{"compound": "ordered Ti₀.₅Hf₀.₅Se₂", "space_group": "P-3m1", "system": "using the TiPtSe₄ cell parameters", "method": "rev-vdW-DF2", "calculated band gap [eV]": 0.0}
{"compound": "NbMo₃C₂N₂", "space_group": "P3m1", "system": "biaxial ε_∥ = +3.6%, (0001) plane", "method": "DFT (r2SCAN)", "lattice parameter along the a axis [Å]": 3.009, "cell parameter along the c axis [Å]": 11.23, "density [g/cm3]": 8.160, "nearest-neighbor distance averaged over all atoms [Å]": 2.205, "shortest Mo nearest-neighbour distance [Å]": 2.175, "longest Mo–neighbour distance in the first coordination sphere [Å]": 2.280}
{"compound": "LaTiO3", "space_group": "P-3m1", "system": "at 10 GPa", "method": "DFT (PBE)", "lattice parameter along the a axis [Å]": 3.645, "cell parameter along the c axis [Å]": 10.75, "density [g/cm3]": 6.301, "nearest-neighbor distance averaged over all atoms [Å]": 2.149, "shortest Ti nearest-neighbour distance [Å]": 1.929, "longest Ti–neighbour distance in the first coordination sphere [Å]": 2.120}
{"compound": "ordered Ge₀.₃₇₅Si₀.₆₂₅", "space_group": "P3m1", "system": "biaxial ε_∥ = -2%, (0001) plane", "method": "hybrid DFT (HSE06)", "calculated minimum direct band gap [eV]": 1.368}
{"compound": "Fe₃Pt₅", "space_group": "Pm", "method": "AM05", "net magnetization [μB/atom]": 1.2}
{"compound": "Ba2In2O5", "space_group": "Ima2", "system": "-2% uniaxial strain along [100]", "method": "DFT (PBEsol)", "volume [Å³ per atom]": 17, "measured": "unstrained Ba2In2O5 (Ima2): volume = 16.97 Å³/atom (diffraction)"}
{"compound": "ordered Zr₀.₄Ti₀.₆N", "space_group": "I4/mmm", "system": "biaxial ε_∥ = +0.75%, (001) plane", "method": "DFT (PBEsol)", "density of states N(E) averaged over approximately E_F ± 0.2 eV [states/eV per atom]": 0.421, "strain energy [meV/atom]": 2.353, "mean biaxial stress (tension positive) [GPa]": 4.736}
{"compound": "ordered AlSb₀.₅As₀.₅", "space_group": "P-4m2", "method": "DFT-LDA", "average electron effective mass [m0]": 0.14}
{"compound": "LiPd₂Ga", "space_group": "Fm-3m", "system": "using the LiPd₂Sn cell parameters", "method": "DFT (PBEsol)", "density of states N(E) averaged over approximately E_F ± 0.2 eV [states/eV per atom]": 0.478, "Fermi-surface average of v_F [10⁵ m/s]": 6.154}
{"compound": "Ni2Cu3", "space_group": "C2/m", "system": "-4.5% biaxial strain in the (001) plane, other dimensions held", "method": "DFT-LDA", "remark": "doubtful: the average over energy may be far from the value at the Fermi level itself, and can even change the other way", "density of states N(E) averaged over approximately E_F ± 0.2 eV [states/eV per atom]": 0.660}
{"compound": "Hf2TaNbC4", "space_group": "P2/m", "method": "PET-MAD-S 1.6 (machine-learned potential)", "volume [Å³ per atom]": 12}
{"compound": "Zr₂O₃S", "space_group": "Pmm2", "system": "+2% (001) biaxial strain, out-of-plane dimension fixed", "method": "PET-OMat-S (machine-learned potential)", "strain energy [meV/atom]": 10.81, "mean biaxial stress (tension positive) [GPa]": 4.968}
{"compound": "Ti₃NiSi₄", "space_group": "Pmm2", "system": "at 4 GPa", "method": "AM05", "density of states N(E) averaged over approximately E_F ± 0.2 eV [states/eV per atom]": 0.567}
{"compound": "TiNbRu₂", "space_group": "P4/mmm", "system": "ε_[110] = -0.75%, uniaxial", "method": "DFT (r2SCAN)", "density of states N(E) averaged over approximately E_F ± 0.2 eV [states/eV per atom]": 0.703, "Fermi-surface average of v_F [10⁵ m/s]": 3.709, "strain energy [meV/atom]": 0.726, "uniaxial stress (tension positive) [GPa]": -1.772}
{"compound": "HfZrV₂Si₂Ge₂", "space_group": "Pmm2", "system": "ε_[001] = -1.5%, uniaxial", "method": "DFT (PBEsol)", "volume [Å³ per atom]": 16}
{"compound": "CdHgZnSe₃", "space_group": "P3m1", "method": "DFT (PBE)", "ΔH_f [eV/atom]": -0.5}
{"compound": "IF₃", "space_group": "Cmc2₁", "method": "SCAN", "average electron effective mass [m0]": 2.73}
{"compound": "NiAl", "space_group": "C2/m", "method": "DFT (PBEsol)", "volume [Å³ per atom]": 12, "measured": "NiAl (Pm-3m): volume = 11.96 Å³/atom (diffraction)"}
{"compound": "LiAg₇O₄", "space_group": "C2/m", "system": "biaxial ε_∥ = -1.5%, (100) plane", "method": "SevenNet-l3i5+D3(BJ) (machine-learned potential)", "remark": "doubtful: it relaxed to a cell whose proportions differ from the given one's by over 8%", "volume [Å³ per atom]": 17}
{"compound": "ordered AlP₀.₅Sb₀.₅", "space_group": "R3m", "system": "biaxial ε_∥ = +1%, (0001) plane", "method": "r2SCAN+rVV10", "volume [Å³ per atom]": 25}
{"compound": "InGaSe2", "system": "sheet", "method": "DFT (r2SCAN)", "lowest zone-centre optic mode frequency (negative when imaginary) [cm-1]": 47.45}
{"compound": "Y₄CdAs₄S", "space_group": "R3m", "system": "uniaxial [0001] strain of +2%, laterally clamped", "method": "PET-OMat-S (machine-learned potential)", "strain energy [meV/atom]": 2.717, "uniaxial stress (tension positive) [GPa]": 1.333}
{"compound": "Cu₃Si", "space_group": "Fm-3m", "method": "DFT (r2SCAN)", "density of states N(E) averaged over approximately E_F ± 0.2 eV [states/eV per atom]": 0.211, "Fermi-surface average of v_F [10⁵ m/s]": 11.50}
{"compound": "Al8NAs4Sb3", "space_group": "P3m1", "method": "DFT-LDA", "density of states N(E) averaged over approximately E_F ± 0.4 eV [states/eV per atom]": 0.075}
{"compound": "Si-III", "method": "GFN1-xTB (tight binding)", "incompressibility [GPa]": 70, "measured": "bulk modulus = 117 GPa (Si-III (bc8), pressure derivative fixed at 5, compression)"}
{"compound": "InGa₂PAs₂", "space_group": "P3m1", "method": "hybrid DFT (HSE06)", "calculated band gap [eV]": 0.6}
{"compound": "8H-ZnS", "system": "biaxial ε_∥ = +1.6%, (0001) plane", "method": "DFT (PBE)", "reciprocal of the direction-averaged inverse hole effective mass [m0]": 0.373, "strain energy [meV/atom]": 4.052, "mean biaxial stress (tension positive) [GPa]": 2.181, "measured": "unstrained ZnS (phase not stated): hole mass = 0.59 m_e"}
{"compound": "Ba₂NI", "space_group": "R-3m", "method": "SevenNet-0 (machine-learned potential)", "lowest zone-centre optic mode frequency (negative when imaginary) [cm-1]": 52.64}
{"compound": "TaSe2", "system": "sheet, -3% uniaxial strain along a shortest lattice vector", "method": "DFT (r2SCAN)", "density of states N(E) averaged over approximately E_F ± 0.2 eV [states/eV per atom]": 0.752}
{"compound": "ordered Sc₀.₅Al₀.₅N", "space_group": "Fd-3m", "method": "MACE-MPA-0 (machine-learned potential)", "volume [Å³ per atom]": 10}
{"compound": "CsLiNb₂O₆", "space_group": "R3", "method": "MACE-MPA-0+D3(BJ) (machine-learned potential)", "volume [Å³ per atom]": 18}
{"compound": "Au₄NiIn₂Sn", "space_group": "Pmm2", "method": "DFT (PBEsol)", "volume [Å³ per atom]": 19}